Computed values

DFT (r2SCAN) predicts that a (311)-oriented surface of antifluorite Mg₂Ge (slab thickness = 5.8 Å) has a computed E_gap of 0.0 eV. As measured, bulk Mg2Ge (Fm-3m) has a band gap of 0.54 eV (polycrystal).
DFT (PBEsol) predicts that N4 Si2 Zr1 (I4̄2d, no. 122) has a computed E_gap of 2.7 eV.
DFT (PBE) gives a (112̄0)-oriented surface of As1 Cd2 Cl1 (P3m1, no. 156) (slab thickness = 9.0 Å) a computed E_gap of 0.8 eV.
HSE06@PBE gives a free-standing 2D crystal of alpha-GeSe (thickness of 4 layers) a computed E_gap of 1.3 eV. Experimentally, GeSe (Pnma) has a band gap of 1.26 eV (nanostructure, 4 layers, diffuse reflectance).
DFT (PBEsol) gives Al1 Ga1 O3 (Cm, no. 8) a computed E_gap of 3.1 eV. As measured, Al1 Ga1 O3 (alloy, R-3c) has a band gap of 6.45 eV (film, XPS energy-loss onset).
DFT (PBE) gives Ag1 Cu1 In2 S4 (Ama2, no. 40) a computed E_gap of 0.0 eV.
PW91 gives a (112̄0)-oriented surface of Cd1 Hg1 Se1 Te1 (R3m, no. 160) (slab thickness = 6.8 Å) a computed E_gap of 1.3 eV.
PBE0@PBE gives double perovskite K₂AgSbCl₆ a computed E_gap of 3.0 eV.
HSE06@PBE gives rock-salt NaF a computed E_gap of 8.5 eV. As measured, it has a band gap of 11.5 eV.
RPBE+D3 predicts that Al1 Ga2 In1 O6 (R3, no. 146) has a computed E_gap of 2.5 eV.
DFT (LDA) gives the (0001) surface of GaP (R-3m) (6.4 Å film) a computed E_gap of 1.6 eV. Experiment gives bulk GaP (zincblende, F-43m) a band gap of 2.25 eV (indirect).
hybrid DFT (HSE06) predicts that the (001) surface of CrF2 (P21/c) (11.8 Å film) has a computed E_gap of 1.4 eV.
HSE06@PBE predicts that zinc-blende ZnS (F-43m) has a computed E_gap of 3.3 eV. As measured, it has a band gap of 3.8 eV (cubic, single crystal).
r²SCAN+D3(BJ)-ATM predicts that the (010) surface of fergusonite YNbO4 (C2/c) (16.4 Å film) has a computed E_gap of 3.8 eV. Measurements on bulk YNbO4 (C2/c) find an optical gap of 4.4 eV (luminescence excitation spectrum).
DFT (LDA) predicts that Hf1 O6 Pb1 Sr1 Ti1 (I4̄, no. 82) has a computed E_gap of 2.5 eV.
HSE06@PBE gives a free-standing 2D crystal of S1 Se1 Sn2 a computed E_gap of 1.2 eV.